DFT results

Formula  Symmetry  System  Functional  Remark  Work function [eV]  observed
Ba-122 (Ba-122)  -  (101)-oriented surface, 11.4 Å film  PBE  doubtful  4.09  BaFe2As2 (122-type iron arsenide, I4/mmm): work function = 1.8 eV ((001) face, photoemission spectroscopy)
chromium monoarsenide  -  thin film exposing the (010) face, about 7 Å thick, with P for the outermost As  LDA  -  4.83  -
Fe$_3$Sn  -  thin film exposing the (0001) face, about 8 Å thick, with Si for the outermost Sn  r2SCAN  -  4.65  -
SrNi2Ge2  I4/mmm  (100) surface, 6.3 Å film  PBE  -  3.67  -